{"compound": "epsilon-Ti2N", "system": "+1.5% uniaxial strain along [110]", "method": "r2SCAN-L", "volume [Å³/atom]": 12.4, "observed": "unstrained Ti2N (P42/mnm): volume 12.37 Å³/atom (diffraction)"}
{"compound": "MnGa2Se4", "space_group": "I-42m", "method": "DFT-r2SCAN", "volume [Å³/atom]": 24.9, "observed": "MnGa2Se4 (I-4): volume 24.76 Å³/atom (diffraction)"}
{"compound": "Ti3TaNb2Mo3Al3", "space_group": "Cmm2", "method": "GAM", "volume [Å³/atom]": 16.4}
{"compound": "BiSbTe3", "space_group": "P21/m", "method": "DFT-PBEsol", "volume [Å³/atom]": 34.6}